First-principles data

PBE+U predicts that Mn2K4O5 (space group P2_1/c) has a total magnetic moment per atom of 0.73 μB/atom.
DFT-PBE predicts that HfAl2MgO6 (space group R32) has a ρ_calc of 6.038 g/cc, a mean distance to the closest neighbouring atom of 1.927 Å, a cell length a of 5.158 Å, a cell parameter along the c axis of 12.63 Å and a mean Mg-site bond distance (CN = 3) of 2.016 Å.
DFT-PBEsol gives BaPbSn2O6 (space group P4/mmm) (remark: doubtful) a ρ_calc of 8.196 g/cc, a mean distance to the closest neighbouring atom of 2.211 Å, a cell parameter along the c axis of 8.184 Å and a mean Sn-site bond distance (CN = 6) of 2.048 Å.
DFT-PBEsol predicts that ordered PdGe0.5Si0.5 (space group P2_1/m) has a ρ_calc of 8.543 g/cc, a mean distance to the closest neighbouring atom of 2.451 Å, a cell length a of 5.629 Å, a lattice parameter b of 3.509 Å, a cell parameter along the c axis of 6.170 Å and a β (conventional cell) of 90.00 degrees.
rSCAN gives hexagonal tungsten disilicide (remark: doubtful: it includes the strain energy of another functional's geometry) an energy relative to the MoSi2-type phase of 61.25 meV atom⁻¹.
DFT (LDA) gives Pb2Si3C3Sn2 (space group P3m1) (remark: doubtful: it includes the strain energy of another functional's geometry) a formation energy of 0.37 eV/atom.
DFT-PBEsol predicts that fluorite-type In2Au has a formation energy of -0.25 eV/atom. In the lab, it shows a formation enthalpy of -18 kcal/mol, or -0.26 eV/atom (298.15 K).
rVV10 gives ordered W0.75Mo0.25Se1.75Te0.25 (space group Cm) a cell length a of 27.37 Å, a lattice parameter b of 3.384 Å, a cell parameter along the c axis of 5.852 Å, a ρ_calc of 8.328 g/cc, a mean distance to the closest neighbouring atom of 2.587 Å and a β (conventional cell) of 102.3 degrees.
PET-OMat-S (machine-learned potential) predicts that ordered Sn0.5Si0.5O2 (space group Cmmm) has a K_0 of 218 GPa.
DFT-PBEsol predicts that SnSrTi2O6 (space group P4mm) has a lowest q = 0 optical phonon frequency ν_opt (minus sign if imaginary) of -100.4 cm⁻¹, an average high-frequency dielectric constant of 6.830, a zero-frequency electronic refractive index (directional average) of 2.614 and a n_e − n_o of -0.188.
PBE0@PBE predicts that LiHTa2O6 (space group R3) (under 10 GPa pressure) has a theoretical min. direct gap of 6.218 eV.
DFT-PBEsol gives In2AlGa3N6 (space group P31m) a formation energy of -0.50 eV/atom.
SevenNet-0 (machine-learned potential) predicts that BaCuF3 (space group Pm-3m) has a K_0 of 69 GPa.
MACE-MPA-0 (machine-learned potential) predicts that KScNb2O6 (space group P4/mmm) (at 5 GPa) has a volume of 12.7 A^3/atom.
DFT-PBE gives wurtzite indium nitride (space group P6_3mc) a volume of 16.0 A^3/atom. Measurements on it find a volume of 15.39 Å³/atom (diffraction).
DFT-PBE predicts that ordered Ga0.5Al0.5N (space group R3m) has an electron band mass of 0.22 m₀.
DFT-PBEsol gives a freestanding sheet of Sn3HfSe8 (biaxial in-plane strain ε = -2%) a workfunction of 5.62 eV.
DFT-r2SCAN gives MoNbSeTe3 (space group P3m1) a mean density of states in a window of roughly ±0.2 eV centred on E_F of 0.571 states/eV per atom.
DFT-r2SCAN gives Al5ScAg6O12 (space group P-31m) an electron band mass of 0.52 m₀.
DFT-PBE gives CrLiS2 (space group P-3m1) (remark: not the ground state) a volume of 15.9 A^3/atom. Experimentally, it has a volume of 15.57 Å³/atom (diffraction).
mBJ gives YGaAlN3 (space group Cm) (-1.5% uniaxial strain along [100]) a harmonic mean of the directional hole effective masses of 1.293 m₀.
DFT-PBEsol predicts that NbSiC2 (space group P3m1) has a volume of 12.2 A^3/atom.
PET-MAD-S 1.6 (machine-learned potential) predicts that Zr3PbBa2O9 (space group P4/mmm) (under 2.5 GPa pressure) has a volume of 14.5 A^3/atom.
rVV10 gives NbCrS4 (space group P-6m2) (+2.4% (0001) biaxial strain, out-of-plane dimension fixed) (remark: doubtful) a mean distance to the closest neighbouring atom of 2.439 Å, a shortest S nearest-neighbour distance of 2.385 Å and a longest S bond length in the first coordination shell of 2.493 Å.
DFT-PBE predicts that InBN2 (space group R3m) (remark: without LO-TO splitting) has a top zone-centre optical mode of 1137 cm⁻¹.
DFT-PBEsol gives a freestanding sheet of ordered NiSe0.5Te0.5 (uniaxially strained by -1.2% along a shortest lattice vector) a theoretical E_g of 0.00 eV.
DFT-PBEsol gives Ti2V2AlN3 (space group P63mc) (at 4 GPa) a mean density of states in a window of roughly ±0.4 eV centred on E_F of 0.552 states/eV per atom.
PET-MAD-S 1.6+D3(BJ) (machine-learned potential) gives MoSeTe (space group P-6m2) a volume of 22.9 A^3/atom.
PBEsol0 gives ordered In0.25Al0.75P (space group Amm2) (in the unit cell of InAl3As4) a theoretical E_g of 2.79 eV.
PET-MAD-S 1.6+D3(BJ) (machine-learned potential) predicts that In3PAsSb (space group Cm) (remark: without LO-TO splitting) has a top zone-centre optical mode of 310 cm⁻¹.
DFT-PBE gives ordered SrHf0.5Ti0.5O3 (space group P4/mmm) (under 10 GPa pressure) a volume strain ε_V of -5.321 %.
DFT-PBEsol predicts that Fe3PtNi (space group P4mm) (+0.8% uniaxial strain along [001]) has a cell length a of 2.648 Å, a cell parameter along the c axis of 17.18 Å, a ρ_calc of 11.62 g/cc, a mean distance to the closest neighbouring atom of 2.501 Å, a shortest Pt nearest-neighbour distance of 2.646 Å and a longest Pt bond length in the first coordination shell of 2.666 Å.